## CuHgMn2O6 (space group C2/m)
derived from displacements and Berry phases for the dielectric response (r2SCAN+U) results
ω_min of the polar optical modes: 96 cm-1

## La2Al2Ge3 (space group C2/m), (111) surface
r2SCAN+rVV10 results
surface energy per unit area: 1.0 J m⁻²

## Fe2Al3 (space group I4/mmm)
r2SCAN results
bulk elastic modulus: 123 GPa

## tetragonal diiron boride (space group I4/mcm)
r2SCAN results
orientationally averaged coefficient of linear thermal expansion αL at 300 K from fully quasiharmonic r²SCAN calculations: 10.1 ppm/°C
absolute ratio of negative- to positive-Grüneisen mode contributions to thermal expansion at 300 K, calculated with r²SCAN: 0.00 %
experiment: linear thermal expansion coefficient = 8 10⁻⁶/K (approximate, up to about 700 C)

## K2Cu2ThS4 (space group C2/m)
HSE06 results
mean atomic volume: 23 Å³/atom

## RbCaAg2Te4 (space group I4mm)
r2SCAN results
shear modulus of elasticity: 14 GPa
elastic modulus (E): 37 GPa

## Zn2AsI (space group I-42d)
AMSET without the carriers' screening of phonons (r2SCAN's bands fitted to HSE06's, with spin-orbit coupling) results
AMSET-calculated hole mobility μh at 900 K: 4 cm² V⁻¹ s⁻¹
p-type PF_max (AMSET, 900 K): 8.3 μW/(cm K²)
thermoelectric power from AMSET for 10¹⁹ holes/cm³ at 900 K: 484 μV/K
figure of merit zT at 900 K and optimal hole doping, using an assumed value of κl: 0.54
AMSET-calculated p-type mobility at 900 K along the axis with the second-highest mobility: 4 cm² V⁻¹ s⁻¹
Fröhlich scattering rate for holes in the pristine material at 900 K: 416.7 per ps

## InV2O5(010) surface (space group Cmcm)
r2SCAN results
work function φ: 4.7 eV

## DyCuOSe (space group P4/nmm)
HSE06 results
remark: 4f levels left out
calculated E_gap: 2.5 eV

## Al2(CN2)3 (space group R-3c)
Boltzmann equation in r2SCAN results
relative coherence contribution to the lattice thermal conductivity at 300 K (BTE, r2SCAN): 4.88 %
κL,max/κL,min at 300 K (r2SCAN, BTE): 1.50
worst-direction phonon thermal conductivity kph at 300 K (Boltzmann transport, r2SCAN): 12.31 W m-1 K-1
mean relative phonon linewidth at 300 K (BTE, r2SCAN): 1.14 %
directionally averaged lattice thermal conductivity κL at 300 K from the r2SCAN phonon BTE: 14.36 W m-1 K-1
direction-averaged κL (r2SCAN, 300 K, 20 nm grains): 6.5 W m-1 K-1

## CdBeS2 (space group Pna21)
derived from AMSET without the carriers' screening of phonons (r2SCAN's bands fitted to HSE06's, with spin-orbit coupling), and from the phonons' Boltzmann equation (r2SCAN+rVV10) results
p-type zT_max at 300 K using the computed κ_lat: 0.015

## L21 Fe2TiGa
r2SCAN results
mean atomic volume: 13 Å³/atom
experiment: volume = 12.54 Å³/atom (diffraction)